Simulation summary

SnPb₂SrTe₄ in P4/mmm, No. 123 by MACE-MPA-0 (machine-learned potential) => frequency of the lowest Γ-point optical mode (negative values denote imaginary frequencies) -40.93 cm^-1
ordered PbSe₀.₈Te₀.₂ in R-3m, No. 166, external pressure of 2 GPa by PET-MAD-S 1.6 (machine-learned potential) (remark: without LO-TO splitting) => highest-frequency Γ mode without LO–TO splitting 165 cm^-1
VCu₂MgTe₄ in I-42m, No. 121 by PBEsol+DMFT => max. long-lived d moment (PM state) 1.743 μB, largest instantaneous d-shell magnetic moment 2.407 μB, quasiparticle mass enhancement 2.797
InTe (indium monotelluride) in Fm-3m, No. 225, under uniaxial strain of -1% in the [111] direction by DFT (r2SCAN) => lattice parameter a 6.223 Å, calculated density 6.683 g/cc, mean NN distance 3.111 Å, minimum distance from In to its nearest neighbors 3.111 Å, distance from indium to the furthest atom in its first coordination sphere 3.111 Å, average transverse strain 0.352 %; vs experiment: unstrained InTe (Fm-3m): a = 6.177 Å (298 K); unstrained InTe (tetragonal, I4/mcm): density 6.29 g/cm³
SnPd₂Au in I-4m2, No. 119, constrained to the AuAg₂Sn lattice by DFT (LDA) => electronic DOS in a window of about ±0.2 eV centered on the Fermi energy 0.548 states/eV per atom, mean Fermi velocity ⟨vF⟩ 6.743 10⁵ m/s
RhAgCs₂Cl₆ in P-3m1, No. 164, under biaxial strain of +2% in the (10-10) plane, other dimensions fixed by hybrid DFT (HSE06) => calculated direct band gap 2.708 eV
AgCNS in R3m, No. 160 by DFT-PBEsol (remark: without LO-TO splitting) => highest-frequency Γ mode without LO–TO splitting 2164 cm^-1; vs experiment: AgCNS (C2/c): highest zone-centre phonon 2150 cm⁻¹ (powder, Raman)
CsSnGaF6 in P1, -2.4% uniaxial strain along [001] by CAM-B3LYP => total energy per atom referenced to zero strain 0.527 meV/atom, longitudinal stress in uniaxial tension (+) or compression (−) -0.356 GPa
GePbSi₃C₄Sn in P1, No. 1 by DFT (r2SCAN) => mean interatomic distance between lead and its 3 nearest neighbouring atoms 2.318 Å
Gd2Ni2Si5Ge in Amm2 by DFT-PBEsol => formation energy -0.7 eV/atom
CuCa₄ in Pm-3m, No. 221 by DFT-PBEsol => bulk modulus K 24 GPa
RbCsTe in P4/nmm, No. 129 by DFT (r2SCAN) => static relative permittivity 6
In₂Pd₄La in I4/mmm, No. 139 by PET-MAD-S 1.6 (machine-learned potential) => formation energy -0.7 eV/atom
Mo₅Ta in Cmmm, No. 65, (001) in-plane biaxial strain of +2% by DFT (r2SCAN) => distance from molybdenum to the furthest atom in its first coordination sphere 2.815 Å, strain perpendicular to the (001) plane -1.816 %
Cu3In2Ge in P6/mmm by DFT (r2SCAN) => electronic DOS in a window of about ±0.2 eV centered on the Fermi energy 0.350 states/eV per atom
SnCrS₂ in R-3m, No. 166 by DFT-PBEsol (remark: not the ground state; without LO-TO splitting) => highest-frequency Γ mode without LO–TO splitting 337 cm^-1
Pb₂Mg₂SeTe₃ in P-4m2, No. 115 by hybrid DFT (HSE06) => calculated electronic band gap 1.6 eV
Mg₃RbKGeP₄ in P2, No. 3, under uniaxial strain of +1.2% in the [001] direction by DFT-PBEsol => calculated electronic band gap 0.8 eV
monoclinic silicon arsenide, external pressure of 1.5 GPa by HSE06+D3(BJ) => frequency of the lowest Γ-point optical mode (negative values denote imaginary frequencies) 70.52 cm^-1
TaNbAsBi in Pc, No. 7 by OFR2 => electronic DOS in a window of about ±0.2 eV centered on the Fermi energy 0.225 states/eV per atom
SiO₂ (silicon dioxide) in Ibam, No. 72 by hybrid DFT (HSE06) => calculated electronic band gap 7.6 eV; vs experiment: SiO2 (quartz, P3121): band gap 9.0 eV (approximate)
La3RuZn2 in P4/mmm by hybrid DFT (HSE06) => atomic volume 26 Å³ per atom
zinc-blende silicon carbide by HISS => calculated direct band gap 6.453 eV; vs experiment: smallest direct gap 6.0 eV (cubic, 300 K)
PtPdTi₆ in Pm-3, No. 200 by WC => electronic DOS in a window of about ±0.2 eV centered on the Fermi energy 1.308 states/eV per atom
Pb₃ZnO₄ in Pmm2, No. 25 by rVV10 (remark: doubtful) => orientationally averaged effective hole mass (harmonic average) 0.718 m_e
Hg₃MgS₂Te₂ in Pm, No. 6, under biaxial strain of +1.6% in the (001) plane, other dimensions fixed by DFT (r2SCAN) => mean NN distance 2.601 Å, minimum distance from Mg to its nearest neighbors 2.442 Å, distance from magnesium to the furthest atom in its first coordination sphere 2.442 Å
TiSiC2 in P3m1, -3% uniaxial strain along [0001], other dimensions held by OFR2 => calculated electronic band gap 1.1 eV
YAg₅Ba₂Se₅S in Cm, No. 8 by SevenNet-0 (machine-learned potential) => frequency of the lowest Γ-point optical mode (negative values denote imaginary frequencies) 25.89 cm^-1
In₂CaS₃O in Cm, No. 8 by SevenNet-l3i5 (machine-learned potential) (remark: without LO-TO splitting) => highest-frequency Γ mode without LO–TO splitting 417 cm^-1
BiSbS₂Te in P2/m, No. 10 by r2SCAN+D3(BJ) (remark: doubtful) => orientationally averaged effective hole mass (harmonic average) 0.602 m_e
rock-salt scandium phosphide in Fm-3m, No. 225 by DFT (r2SCAN) => G_Hill 70.43 GPa, VRH Young's modulus 171.8 GPa, C11 226.8 GPa, C12 40.01 GPa, C44 58.23 GPa, maximum phonon frequency at Γ (simulation cell) 322.4 cm^-1
LiBiTe2 in R-3m by PET-OMAD-S (machine-learned potential) => G_Hill 17.27 GPa, VRH Young's modulus 43.65 GPa, C11 59.90 GPa, C12 19.85 GPa, C13 20.72 GPa, C33 39.36 GPa